First-principles data

Pb3CdS3Se in Pmmm, orthorhombic, in the unit cell of MgPb3S3Se | hybrid DFT (HSE06) | computed band-gap energy: 0.4 eV
Be2Cd3Se4Te in Imm2, orthorhombic | hybrid DFT (HSE06) | electron effective mass: 0.16 m_0
C4H12Cl2CuN20 in P4nc, tetragonal | HSE06+D3(BJ) | maximum atom-resolved spin moment: 0.760 μ_B
Ni3Pt3Fe2 in Cm, monoclinic | DFT (r2SCAN) | E_form: -0.1 eV atom⁻¹
BiAuCs2 in Cmcm, orthorhombic | DFT (r2SCAN) | electron effective mass: 0.23 m_0
SnAlMn in P4/nmm, tetragonal | DFT (PBEsol) | ρ_calc: 6.591 g/cc | mean distance to the closest neighbouring atom: 2.622 Å | lattice parameter a: 4.059 Å | c lattice constant: 6.136 Å | average nearest-neighbor distance at the 9-coordinate Sn site: 2.800 Å
Al2TeO6 in P-31m, trigonal | DFT (r2SCAN) | directional harmonic mean hole mass ⟨1/mh*⟩⁻¹: 0.978 m_0
Fe4PtNi in P6/mmm | DFT (PBEsol) | atomic volume: 11 Å³/atom
NbCaS3 in Pm-3m, cubic | r²SCAN+SOC | E_form: -1.4 eV atom⁻¹
Ga3Co2Mn in P4/mmm, tetragonal | MACE-MPA-0 (machine-learned potential) | E_form: -0.2 eV atom⁻¹
stannite Cu2ZnGeSe4 in I-42m, +3% uniaxial strain along [110], other dimensions held | GAM | computed band-gap energy: 0.0 eV [observed: unstrained Cu2ZnGeSe4 (I-4): band gap 1.38 eV (powder, diffuse reflectance)]
PbB2Se4 in I422, tetragonal | DFT (r2SCAN) | atomic volume: 22 Å³/atom
Cu5Ag4Ru in P3m1, trigonal | DFT-LDA | density of states within about 0.2 eV of the Fermi energy: 0.490 states/eV per atom | maximum atom-resolved spin moment: 0.000 μ_B
Cu4Co3 in R3m, rhombohedral | DFT (PBEsol) | total magnetic moment per atom: 0.7 μB per atom
PbFe2Mn4Si in P-4m2, tetragonal | SevenNet-l3i5 (machine-learned potential) (remark: doubtful: it relaxed to a cell whose proportions differ from the given one's by over 8%) | E_form: 0.1 eV atom⁻¹
SnAgCu4 in C2, monoclinic | DFT (r2SCAN) | atomic volume: 14 Å³/atom
SnCuIn2 in Fm-3m, cubic, pressure: 4 GPa | DFT (PBEsol) | atomic volume: 21 Å³/atom
Y2PdZn in P4/mmm | SevenNet-l3i5 (machine-learned potential) (remark: without LO-TO splitting) | ω_max(Γ): 162 cm^-1
CuBaSO in Pmmm, orthorhombic | hybrid DFT (HSE06) | E_form: -1.1 eV atom⁻¹
Co2Ta in Fd-3m, cubic, under biaxial strain of +0.75% in the (001) plane | PBEsol+DMFT | computed band-gap energy: 0.0 eV
C17H10N5O8S4 in P-1 | HSE06+D3(BJ) | computed band-gap energy: 1.0 eV
WYO4 in I41/a, tetragonal | DFT (PBEsol) | density of states within about 0.4 eV of the Fermi energy: 0.593 states/eV per atom
ordered Mg0.4Hg0.6Se0.8Te0.2 in Imm2, orthorhombic | hybrid DFT (HSE06) | computed direct band gap: 0.716 eV
Mg3Be2Se2Te3 in R3m, rhombohedral, in the unit cell of Be2Cd3Se2Te3 | SCAN | directional harmonic mean hole mass ⟨1/mh*⟩⁻¹: 0.496 m_0